DFT results

* MgAs₂O₆ [P3̄1m, no. 162]: DFT-PBEsol E_f -1.74 eV atom⁻¹
* CoCdF₅ [Immm, no. 71], AFM, alternating (001) planes: DFT-PBEsol average volume per atom 14.1 Å^3/atom
* Hf2S3Te [C2/m], -1% uniaxial strain along [010]: MS0 D(E) averaged from about 0.4 eV below to about 0.4 eV above E_F 0.131 states/eV per atom
* NiFeZr₄As₂ [Pm, no. 6]: rVV10 E_f -0.70 eV atom⁻¹
* La5AgS8 [I-4], +1.6% biaxial strain in the (100) plane, other dimensions held: hybrid DFT (HSE06) calculated direct gap E_g,dir 2.827 eV, E(ε) − E(0) 5.041 meV atom⁻¹, mean in-plane stress σ_∥ (positive = tensile) 2.272 GPa
* TaNbN2 [Pmm2], Pmm2 order with 25% unlike pairs: SevenNet-0 (machine-learned potential) average volume per atom 11.7 Å^3/atom
* Zr₂Ba₂N₅ [P4/mmm, no. 123]: TASK calculated energy gap 0.00 eV
* MoWNbSe₆ [Cm, no. 8]: HSE06+D3(BJ) D(E) averaged from about 0.2 eV below to about 0.2 eV above E_F 0.321 states/eV per atom
* Fe2Pd5 [C2/c], -2.4% uniaxial strain along [010]: DFT-PBEsol unit cell dimension a 12.15 Å, lattice parameter b 4.528 Å, lattice parameter c 7.056 Å, density 11.05 g/cm^3, average nearest-neighbour interatomic distance 2.606 Å, shortest Pd nearest-neighbour distance 2.595 Å
* BaSnO3 [R-3], at 10 GPa: GW (G₀W₀@r2SCAN) calculated energy gap 5.13 eV [experiment: BaSnO3 (cubic perovskite, Pm-3m) at ambient pressure: band gap 3.17 eV (single crystal, 5 K, optical absorption)]
* Sn₂AuNi₂ [P3m1, no. 156]: PET-OMat-S (machine-learned potential) bulk modulus B_0 115 GPa
* SnGe3 [R3m]: PET-OMAD-S (machine-learned potential) E_f 0.05 eV atom⁻¹
* Ga₂CuNi₃Hf₂ [P3m1, no. 156], [0001] axis strained uniaxially by -0.75%: DFT (r2SCAN) D(E) averaged from about 0.2 eV below to about 0.2 eV above E_F 0.367 states/eV per atom, E(ε) − E(0) 0.641 meV atom⁻¹, axial stress under uniaxial loading (tensile positive) -1.851 GPa
* TaAu6Ni [P4/mmm]: DFT-PBEsol average volume per atom 16.5 Å^3/atom
* cadmium metagermanate [R3̄c, no. 167], under 10 GPa: DFT-PBEsol orientationally averaged effective hole mass (harmonic average) 1.871 mₑ
* Zn₂Cd₄Se₅Te [P3m1, no. 156]: Stillinger-Weber (force field) bulk modulus B_0 57 GPa
* ordered BaLaCuSe₁.₅S₁.₅ [Pm, no. 6], (001) in-plane biaxial strain of +3%: hybrid DFT (HSE06) average volume per atom 29.0 Å^3/atom
* MoV₂Te₆ [C2/m, no. 12]: rMS-RPBEl (remark: doubtful) D(E) averaged from about 0.2 eV below to about 0.2 eV above E_F 0.364 states/eV per atom
* Al₄RhCoIr [Amm2, no. 38]: DFT (LDA) D(E) averaged from about 0.2 eV below to about 0.2 eV above E_F 0.425 states/eV per atom
* IrPtNiGa [P4/nmm]: MACE-MPA-0 (machine-learned potential) (remark: without LO-TO splitting) highest-frequency Γ mode without LO–TO splitting 218 cm^-1
* Al₂Ag₂GeO₆ [C2/m, no. 12]: DFT (LDA) (remark: doubtful: it includes the strain energy of another functional's geometry) E_f -2.11 eV atom⁻¹
* ordered Pb₂SnS₁.₅Se₁.₅ [Cm, no. 8]: DFT (r2SCAN) E_f -0.59 eV atom⁻¹
* C₆H₁₂N₂PdS₄ [P1̄, no. 2], under 6 GPa: r2SCAN+rVV10 calculated direct gap E_g,dir 2.463 eV
* C₁₀H₈Br₂Fe [P2₁, no. 4], under 4 GPa: HSE12s calculated direct gap E_g,dir 5.525 eV
* SnIn₂F₆ [C2/m, no. 12]: WC orientationally averaged effective hole mass (harmonic average) 1.230 mₑ
* AgTeS₂ [Pmn2₁, no. 31]: DFT (LDA) D(E) averaged from about 0.2 eV below to about 0.2 eV above E_F 0.210 states/eV per atom
* SiH2F2 [C2/c]: evGW0@r2SCAN calculated energy gap 11.24 eV
* Sc2H2FBr3 [P3m1], +6.75% shear strain between [11-20] and [0001]: rev-vdW-DF2 E(ε) − E(0) 1.441 meV atom⁻¹, τ_shear 0.341 GPa
* CuGe₄Se₃Te₂ [I4mm, no. 107], under 3 GPa: DFT (LDA) D(E) averaged from about 0.2 eV below to about 0.2 eV above E_F 0.396 states/eV per atom
* orthorhombic indium vanadate: DFT (r2SCAN) average volume per atom 13.6 Å^3/atom [experiment: volume 13.53 Å³/atom (diffraction)]
* V₃BaO₈ [C2/m, no. 12], biaxially strained by +2% in the (001) plane, cell otherwise fixed: hybrid DFT (HSE06) largest local magnetic moment (spin contribution) 0.942 μB
* Sc₂LuY₃O₉ [P3m1, no. 156]: HLE17 calculated energy gap 3.53 eV